DFT results

- tetragonal Cr₂IrAu₅ in I4/mmm: r2SCAN meta-GGA density of states N(E) averaged over approximately EF ± 0.4 eV 0.562 states/eV per atom, spin polarization around the Fermi energy 67.26 %, maximum zone-centre vibrational frequency of the computational cell 203.4 1/cm, largest local spin magnetic moment μ_spin 3.829 Bohr magnetons, mixing energy relative to CrIr₃ and CrAu₃ in the Pm-3m structure 117.0 meV/atom
- Na2MgHgF6 in R3, -1% uniaxial strain along [1-100]: GGA-PBEsol (remark: without LO-TO splitting) highest-frequency Γ mode without LO–TO splitting 448 1/cm
- Nb4CSb2P in P-3m1: PET-OMat-S (machine-learned potential) E_form -0.42 eV atom⁻¹
- monoclinic Hf₂PtSe₃Te₃ in Cm, -3% uniaxial strain along [010], other dimensions held: HSE06+D3(BJ) theoretical direct gap Eg,dir 0.659 eV
- orthorhombic TiAu₅ in Cmmm: SevenNet-l3i5 (machine-learned potential) (remark: doubtful: it relaxed to a cell whose proportions differ from the given one's by over 8%) lowest ω_opt(Γ) (< 0 if imaginary) 41.91 1/cm
- cubic Ba₂RuTaO₆ in Fm-3m: PBEsol+U+SOC theoretical Eg 0.00 eV
- monoclinic ZnHg₅Se₂Te₄ in Cm, at 2 GPa: Stillinger-Weber (force field) mean atomic volume 29.5 Å3/atom
- tetragonal Ca₃GaN₃ in P4/mmm: r2SCAN meta-GGA lowest ω_opt(Γ) (< 0 if imaginary) 117.8 1/cm
- rhombohedral CsTlO₂ in R-3m: r2SCAN+D3(BJ)-ATM lowest ω_opt(Γ) (< 0 if imaginary) 53.00 1/cm, average ε∞ 5.102, mean long-wavelength refractive index 2.259
- tetragonal LaTi₂Si₂N in I4/mmm, on the lattice of LaRu2Si2N: r2SCAN meta-GGA theoretical Eg 0.00 eV
- orthorhombic GaAl₂As₃ in Imm2, at 4 GPa: r2SCAN meta-GGA cell parameter a 3.950 Å, lattice parameter b 11.85 Å, c-axis lattice parameter 5.581 Å, crystal density 4.431 g/cm3, mean nearest-neighbour (NN) spacing 2.417 Å, minimum first-shell coordination distance d_min of Al 2.417 Å
- tetragonal Mg₅S₄Te in I-4m2: HSE06 hybrid DFT lowest ω_opt(Γ) (< 0 if imaginary) 53.67 1/cm
- monoclinic GaAl₃As₃Sb in Cm, -1% biaxial strain in the (100) plane: HSE06 hybrid DFT theoretical Eg 1.44 eV
- orthorhombic SiC in Imm2: GGA-PBEsol (remark: without LO-TO splitting) highest-frequency Γ mode without LO–TO splitting 918 1/cm; vs expt.: SiC (3C (zinc blende), F-43m): highest zone-centre phonon = 797.5 cm⁻¹ (292 K, FTIR reflectance)
- orthorhombic PbSi₄C₅ in Imm2: DD-r2SCANH theoretical direct gap Eg,dir 1.765 eV
- Zn6SeSTe4 in I222, -1.6% biaxial strain in the (010) plane: RS-DDH theoretical direct gap Eg,dir 1.059 eV
- tetragonal CsRbCd₂P₂ in P4mm, +0.8% biaxial strain in the (001) plane: PBEsol0+SOC mean atomic volume 28.0 Å3/atom
- tetragonal MgCoB in P4/nmm: GGA-PBEsol ρλ perpendicular to the c-axis 16.52 10⁻¹⁶ Ω m², c-axis resistivity scaling figure of merit (ρ0λ) 27.78 10⁻¹⁶ Ω m², Poisson's ratio from the Hill-averaged bulk and shear moduli 0.201, aggregate compressional wave velocity VP 6.871 km/s, isotropic aggregate VS 4.202 km/s, Debye temperature ΘD from the average sound velocity 613.3 K
- PbCdSSe in P63mc, on the lattice of HgCdSSe: r2SCAN meta-GGA theoretical direct gap Eg,dir 1.517 eV
- orthorhombic PtGe₂ in Pnnm: vdW-DF3-opt2 density of states N(E) averaged over approximately EF ± 0.4 eV 0.388 states/eV per atom
- tetragonal Ca₄BiTe₂Br in I4/mmm, at 1.5 GPa: PBEsol0 (remark: without LO-TO splitting) highest-frequency Γ mode without LO–TO splitting 198 1/cm
- rhombohedral Mg₂Cd₃STe₄ in R3m: r2SCAN meta-GGA lowest ω_opt(Γ) (< 0 if imaginary) 22.01 1/cm
- tetragonal PtCu₃Al₄ in P4/mmm: HSE06 hybrid DFT theoretical Eg 0.00 eV
- monoclinic Co₂As₂O₇ in C2/m, at 15 GPa: PBEsol+DMFT theoretical Eg 2.75 eV